formula & space group & system & expt. & method & result \\
\hline
rutile VO₂ & - & +2% [100] uniaxial strain, lateral dimensions fixed & - & PET-OMat-S (machine-learned potential) & strain-induced change in total energy 3.942 meV atom⁻¹; uniaxial stress (+ tensile, − compressive) 6.038 GPa \\
clinopyroxene MgGeO3 & C2/c & +1.2% uniaxial strain along [001] & - & PBE & electron band mass 0.36 m0 \\
InAl2Sb3 & P3m1 & +0.5% uniaxial strain along [1-100] & - & PET-OMAD-S (machine-learned potential) & V/N 30.9 Å³ per atom \\
rhombohedral In₂O₃ & - & -3% axial strain in the [0001] direction & - & PBEsol & ⟨ε⊥⟩ 0.800 % \\
Mg₃MnV₈O₁₆ & Cm & - & - & PBE+U & ΔHf -2.65 eV atom⁻¹ \\
anosovite-type Ta₃N₅ & - & - & - & revPBE & electron band mass 0.42 m0 \\
ordered Hf₀.₅Ti₀.₅Si₂ & Amm2 & +1% axial strain in the [001] direction & - & PBEsol & density of states within about 0.2 eV of the Fermi energy 0.223 states/eV per atom; strain-induced change in total energy 0.788 meV atom⁻¹; uniaxial stress (+ tensile, − compressive) 1.628 GPa \\
galena (PbS) & - & +1.2% axial strain in the [001] direction & - & PBEsol & strain-induced change in total energy 1.598 meV atom⁻¹; uniaxial stress (+ tensile, − compressive) 1.619 GPa \\
Pb₂HgH₆ & I4/mmm & - & - & PBE & density of states at the Fermi energy 0.173 states/eV per atom \\
stishovite (SiO₂) & P4₂/mnm & - & optical gap 8.75 eV (single crystal, 290 K, optical absorption threshold) & LDA & calculated Eg (direct) 5.078 eV \\
WPBr & - & free-standing 2D crystal & - & PBE & lowest ω_opt(Γ) (< 0 if imaginary) 130.1 cm^-1 \\
rock salt AgCl & Fm3̄m & - & bulk modulus 44 GPa & PET-OMat-S (machine-learned potential) & bulk elastic modulus 42 GPa \\